## 1T-HfTe2 [P-3m1], Sr_Hf, 1-in-9 replacement
r2SCAN+D3(BJ) results
energy of substitution: 0.5 eV

## Mn2Zn5Ga [Pbam], In substituting for Ga, 1 in 4
r2SCAN results
remark: doubtful
energy of substitution: 0.6 eV

## monoclinic OSSb2Se [C2/m], nanosheet, layer count 1
HSE06+D3 results
mean nearest-neighbour distance: 2.291 Å
z_max − z_min of the atomic positions: 3.543 Å
cell length a: 4.082 Å
lattice parameter b: 10.31 Å

## tetragonal Mo4TaW2 [I4mm], neutral V_W (8-fold site), 35-atom host supercell, chemical potentials taken from the elemental phases
HSE06 results
remark: doubtful: it includes the strain energy of another functional's geometry
formation enthalpy: 4.8 eV

## monoclinic As4Ca3Pd2(110) surface [C2/m], thickness t = 8.1 Å
rMS-RPBEl results
remark: doubtful: it includes the strain energy of another functional's geometry
γ_surf: 0.7 J/m^2

## Bi2S3Sb2Te3, nanosheet
HSE06 results
theoretical largest Eg near the Fermi energy: 0.526 eV
theoretical energy gap between occupied and unoccupied states: 0.526 eV

## orthorhombic AuCa4N2Sn(010) surface [Amm2], thickness t = 8.7 Å
HSEsol results
theoretical band gap Eg: 0.0 eV

## trigonal Ge6Si3Sn7 [P3m1], As_Sn (site 5 of 7), 1-in-21 replacement
PBEsol results
density of states N(E) averaged over approximately EF ± 0.4 eV: 0.221 states/eV per atom

## tetragonal AgAlMg2S4(100) surface [I-42m], thickness t = 11.3 Å
r2SCAN results
ionisation energy: 6.5 eV

## monoclinic Ga2LaSr(010) surface [P2_1/m], thickness t = 10.8 Å
r2SCAN results
WF: 2.9 eV

## rhombohedral N3Na(10-10) surface [R-3m], thickness t = 6.3 Å
rev-vdW-DF2 results
electron affinity χ: 3.1 eV

## tetragonal Ni2Ta5V [P-4m2]
PBEsol+DMFT results
largest paramagnetic-state d-shell local moment at long times: 0.522 Bohr magnetons
max. d-shell μ_inst: 1.937 Bohr magnetons
quasiparticle mass enhancement 1/Z: 1.223

## rhombohedral Sb4Te3 [R-3m]
HSE06 results
theoretical energy gap between occupied and unoccupied states: 0.032 eV

## monoclinic AgCr2S4(001) surface [C2/m], thickness t = 10.5 Å
HSE06 results
ionisation energy: 5.4 eV

## tetragonal NSc2Sn2Ti2 [I4/mmm]
TASK results
theoretical band gap Eg: 0.0 eV

## Pd7Cu2 [P-31m], neutral Pd vacancy (next to 6 Cu and 6 Pd), 27-atom cell, Pd-rich
PBEsol results
formation enthalpy: 1.5 eV

## tetragonal CoPdZn6 [P4/mmm]
HSE06 results
density of states N(E) averaged over approximately EF ± 0.4 eV: 0.337 states/eV per atom

## rhombohedral KN3 [R-3m]
HSE06 results
cell length a: 4.221 Å
c: 16.24 Å
density ρ: 1.613 g cm⁻³
mean nearest-neighbour distance: 1.600 Å
shortest interatomic distance: 1.174 Å
observed: KN3 (I4/mcm): density = 2.04 g/cm³ (293 K)

## ilmenite-type O3SiZn [R-3], Fe_Si, 1-in-8 replacement
DD-RSH-CAM results
remark: doubtful: the run may have ended in a false, metastable or unconverged electronic or spin state
theoretical largest Eg near the Fermi energy: 4.339 eV
theoretical energy gap between occupied and unoccupied states: 4.339 eV
net spin magnetisation per cell: 2 Bohr magnetons
maximum spin magnetic moment on a single atom: 2.741 Bohr magnetons

## tetragonal GeO8Si2Sn [P-4], neutral V_Sn, calculated in a cell of 48 atoms
TASK results
theoretical largest Eg near the Fermi energy: 3.845 eV
theoretical energy gap between occupied and unoccupied states: 3.845 eV

## monoclinic BiGaGe3Te6 [Cm]
rMS-RPBEl results
density of states N(E) averaged over approximately EF ± 0.4 eV: 0.328 states/eV per atom

## Ti3Ag [P4/nmm]
PET-OMAD-S (machine-learned potential) results
volume: 17 Å³ per atom
observed: Ti3Ag (P4/mmm): volume = 17.31 Å³/atom (diffraction)

## spinel Ga2O4Zn, Nb_Zn, 1-in-4 replacement
WC results
remark: doubtful: it includes the strain energy of another functional's geometry
energy of substitution: 2.2 eV

## rhombohedral CrO2Sn [R-3m], neutral V_O, 28-atom host supercell, chemical potentials taken from the elemental phases
MS-PBEl results
remark: doubtful: it includes the strain energy of another functional's geometry
formation enthalpy: 4.2 eV